2H-silicon carbide (space group P6_3mc, #186), +1.5% shear strain between [1-100] and [11-20]
functional: PBEsol
static relative permittivity: 11
experimental value: unstrained SiC (alpha, wurtzite, P63mc): static permittivity = 10.2 (300 K)

PtAuIn (space group Imma, #74)
functional: PBEsol
bulk modulus B: 128 GPa

CaSc2Rh3 (space group P4/mmm)
functional: r²SCAN
atomic volume: 18 Å³ per atom

CdSc2S4 (space group P-42m)
functional: HSE06
remark: without LO-TO splitting
highest Γ-point phonon frequency: 347 cm⁻¹

zinc sulfide (space group P3m1, #156), +5.4% shear strain between [0001] and [1-100]
functional: r²SCAN
static relative permittivity: 9
experimental value: unstrained ZnS (F-43m): static permittivity = 8.9 (300 K, oscillator fit to infrared reflectivity)

CaZn2Si (space group R-3m, #166)
functional: PBEsol
enthalpy of formation: -0.2 eV/atom

fergusonite lanthanum niobate, -0.8% uniaxial strain along [001]
functional: PBEsol
E_strained − E_unstrained: 0.409 meV per atom
longitudinal stress in uniaxial tension (+) or compression (−): -1.209 GPa

ordered Sn0.25Si0.75 (space group P-4m2, #115), -1.5% uniaxial strain along [100]
functional: r²SCAN
unit-cell parameter c: 5.783 Å
calculated density: 3.635 g/cm³
average nearest-neighbor distance: 2.428 Å
shortest Si–X distance (X in the first shell): 2.381 Å
distance from silicon to the furthest atom in its first coordination sphere: 2.560 Å
average transverse strain: 0.308 %

luzonite-type In0.25Ga0.75As
functional: HSE06
enthalpy of formation: -0.4 eV/atom

Ba2La2InGa3Al4 (space group I4mm)
functional: PET-OMat-S (machine-learned potential)
modulus of rigidity (Hill average): 17.34 GPa
VRH Young's modulus: 43.53 GPa
elastic constant C11: 81.34 GPa
elastic constant C12: 15.09 GPa
elastic constant C13: 22.82 GPa
elastic constant C33: 25.07 GPa

MgPO3 (space group R-3)
functional: HSE06
calculated minimum vertical band gap: 4.135 eV

hcp calcium
functional: PET-OMAD-S (machine-learned potential)
modulus of rigidity (Hill average): 7.95 GPa
VRH Young's modulus: 20.78 GPa
elastic constant C11: 28.63 GPa
elastic constant C12: 16.17 GPa
elastic constant C13: 8.46 GPa
elastic constant C33: 37.51 GPa
experimental value: Ca (fcc, Fm-3m): shear modulus = 7.5 GPa, Young's modulus = 20 GPa

ordered LiCd0.5Zn0.5Sb (space group R3m, #160)
functional: r²SCAN
calculated density: 5.220 g/cm³
average nearest-neighbor distance: 2.794 Å
a-axis length: 4.609 Å
unit-cell parameter c: 22.57 Å
⟨d⟩ from the Sb site to its 8 NNs: 2.824 Å

Mg4ZnSe5 (space group I-4m2)
functional: PET-OMat-S (machine-learned potential)
enthalpy of formation: -1.1 eV/atom

CdSbO2F (space group P2_1/m, #11), +1% biaxial strain in the (100) plane
functional: LDA
calculated E_gap: 2.0 eV

MgHfIrGa (space group F-43m, #216)
functional: LDA
calculated E_gap: 1.0 eV